First-principles data

crystal & symmetry & case & experiment & theory & remark & atomic volume [Å^3/atom] \\
\hline
francium cadmium chloride FrCdCl3 & P63/mmc & - & - & DFT (PBEsol) & - & 30.3 \\
Cd3Hg3Se5Te & P3m1 & - & - & N12 & - & 30.0 \\
C15 NbCr2 & Fd-3m & +0.5% biaxial strain in the (001) plane & unstrained NbCr2 (Fd-3m): volume = 14.13 Å³/atom (diffraction) & DFT (PBEsol) & - & 13.6 \\
Mn-Fe compound MnFe & Cmmm & - & - & DFT (r2SCAN) & doubtful & 13.5 \\
Ti-Co-Pt-Ga compound TiCoPtGa & I-4m2 & pressure: 8 GPa & - & BLYP & - & 13.9 \\
C40 CrSi2 & P6222 & -1% biaxial strain in the (0001) plane & unstrained CrSi2 (P6422): volume = 12.02 Å³/atom (diffraction) & DFT (r2SCAN) & - & 11.4 \\
RaSrSTe & R3m & [0001] axis strained uniaxially by +2% & - & PET-MAD-S 1.6 (machine-learned potential) & - & 36.7 \\
Ti-Cu-Sn compound Ti2CuSn & P4/mmm & - & - & PET-OMat-S (machine-learned potential) & - & 16.7 \\
ordered Ga0.25Al0.75N & P-43m & biaxially strained by -0.75% in the (001) plane & - & vdW-DF2 & - & 11.2 \\
magnesium titanium selenide MgTiSe3 & R-3 & - & - & DFT (r2SCAN) & - & 22.2 \\
gallium germanide Ga3Ge & Fm-3m & - & - & DFT (PBEsol) & - & 18.2 \\
In2AlGaP3As & Cm & - & - & DFT (LDA) & - & 22.9 \\
Zr-V-W compound ZrV4W & F-43m & pressure: 9 GPa & - & HISS & - & 14.3 \\
Al4PAsSb2 & Amm2 & - & - & DFT (r2SCAN) & - & 25.4 \\
lanthanum copper gold germanide La4CuAu2Ge & Pmm2 & - & - & HISS & - & 27.6 \\
ordered Ba0.5Ca0.5As & P-6m2 & - & - & PET-OMAD-S (machine-learned potential) & - & 30.4 \\
KAgN2S6 & R3m & - & - & DFT (r2SCAN) & - & 22.3 \\
MgSnO3 & P21/m & - & - & BEEF-vdW & - & 13.7 \\
L12 TiAl3 & Pm-3m & +0.5% biaxial strain in the (001) plane & - & LAK & - & 15.7 \\
sodium bismuth telluride NaBiTe2 & R-3m & - & - & rev-vdW-DF2 & - & 33.6 \\
MgGeP2 & P-4m2 & [100] axis strained uniaxially by -0.5% & - & DFT (r2SCAN) & - & 21.8 \\
Mg3BN3 & P4/mmm & -2.4% uniaxial strain along [110] & unstrained Mg3BN3 (P63/mmc): volume = 12.46 Å³/atom (diffraction) & PET-OMat-S (machine-learned potential) & - & 10.8 \\
Y8Si5C & I-4 & biaxially strained by +1.2% in the (001) plane & - & DFT (PBEsol) & - & 22.8 \\
K-In compound KIn4 & I4/mmm & - & - & BEEF-vdW & - & 33.5 \\